Cd3Si8C8 (space group P3m1) was studied in PBEsol, where its volume per atom equals 12.0 Å³ per atom.
Within r²SCAN, CoRuS4 (space group P21/c) is found to have a volume per atom of 14.6 Å³ per atom.
Within r²SCAN, PdBe3 (space group Pm-3n) is found to have a volume per atom of 10.1 Å³ per atom.
LuPd2Au (space group I4/mmm) was studied in r²SCAN, where its volume per atom equals 17.4 Å³ per atom.
Within r²SCAN, K2Pt (space group I4/mcm) is found to have a volume per atom of 31.7 Å³ per atom.
Within r2SCAN+U, Li2CoCrO4 (space group P2/m) is found to have a volume per atom of 8.4 Å³ per atom.
Na2Pd3In (space group R-3m) was studied in r²SCAN, where its volume per atom equals 19.2 Å³ per atom.
Cs2PoBr6 (space group Fm-3m) was studied in r2SCAN+rVV10, where its volume per atom equals 36.5 Å³ per atom. When it is measured, the volume is 36.87 Å³/atom (diffraction).